crystal & symmetry & system & theory & remark & ionization potential [eV] & lab value \\
\hline
MgCd2SeTe2 & Cm & (010) surface, 9.0 Å film & LAK & - & 5.92 & - \\
MnZnOTe (11$\bar{2}$0) & P3m1 & slab thickness = 3.9 Å & GGA-PBE & - & 4.33 & - \\
AlGaAs2 & Cm & (010) surface, 6.0 Å film & HSE06@PBE & - & 5.77 & - \\
ScSbSeTe$_{2}$ & R3m & ultrathin sheet, thickness of 3 layers & r2SCAN+D3(BJ) & doubtful & 4.05 & - \\
Ge$_{2}$SSe & P2$_{1}$/m & ultrathin sheet, thickness of 3 layers & rev-vdW-DF2 & - & 4.88 & Ge2SSe (alloy, Pnma): ionisation energy = 5.6 eV (XPS) \\
Sn2SSe & Amm2 & sheet, 1 layer & rev-vdW-DF2 & doubtful & 4.50 & - \\
TlSbPBr (11$\bar{2}$0) & R3m & slab thickness = 6.0 Å & GGA-PBE & - & 4.93 & - \\
Cd$_{3}$HgSeTe$_{3}$ (11$\bar{2}$0) & R3m & slab thickness = 6.8 Å & GGA-PBE & - & 5.12 & - \\